DFT results

crystal  space group  system  theory  V/N [Å³/atom]  experiment
BiSbSe2Te  P21/m  pressurized to 2 GPa  r2SCAN+D3(BJ)  28.5  -
ordered In0.5Al0.5N  P3m1  under uniaxial strain of +1.5% in the [0001] direction  LAK  13.4  -
Cu2ZnSiS4  Pmn21  under uniaxial strain of +1.5% in the [001] direction  DFT-PBEsol  17.7  unstrained Cu2ZnSiS4 (Pmn21): volume 18.26 Å³/atom (296 K, diffraction)
cubic Ca2Sn  Fm-3m  +2% uniaxial strain along [001]  DFT (r2SCAN)  36.4  -
ordered MgSe0.6Te0.4  Imm2  -  DFT (r2SCAN)  29.1  -
In2AlPSb2  Cm  -  hybrid DFT (HSE06)  29.6  -
NiAuIn  Imma  -  DFT-PBEsol  18.0  -
Ba3Sc2S6  I4/mmm  -  r2SCAN+D3(BJ)  27.3  -
Be3Cd2Zn2Te7  R3m  -  DFT (r2SCAN)  27.8  -
CsSrBiBr6  P312  -  PET-OMAD-S (machine-learned potential)  43.5  -
Pb2Zn3STe4  R3m  -  hybrid DFT (HSE06)  32.9  -
FrCs4HBr4  I4/m  under uniaxial strain of -1.5% in the [100] direction  r2SCAN+rVV10  44.7  -
Ca2CuO3  Immm  under uniaxial strain of +0.5% in the [001] direction  DFT (r2SCAN)  12.4  unstrained Ca2CuO3 (Immm): volume 12.56 Å³/atom (diffraction)
Ta2O5  Cmmm  -  DFT (r2SCAN)  13.9  Ta2O5 (Pmmm): volume 12.73 Å³/atom (diffraction)
V3TiC4  Cmmm  -  DFT (r2SCAN)  9.2  -
ferroelectric LiNbO3  R3c  -  hybrid DFT (HSE06)  10.5  volume 10.62 Å³/atom (300 K, diffraction)
CsPt2Se3  R-3m  -  DFT (LDA)  26.9  -
wurtzite ZnTe  -  under uniaxial strain of +4.5% in the [0001] direction  DFT (r2SCAN)  29.4  unstrained ZnTe (P63mc): volume 27.59 Å³/atom (diffraction)
Hf2NbIn  P4/mmm  -  OFR2  20.3  -
ScRhFeCd  F-43m  -  DFT-PBEsol  15.6  -
Sc2RuNi  P4/mmm  -  SevenNet-0 (machine-learned potential)  16.4  -
Ca2Si  Fm-3m  -  PET-MAD-S 1.6 (machine-learned potential)  30.5  -
SrPdSb  P-6m2  under uniaxial strain of +3% in the [1-100] direction  LAK  28.6  -
BeHg2Zn2Se5  I-4m2  under uniaxial strain of -2.4% in the [100] direction  DFT-PBEsol  23.3  -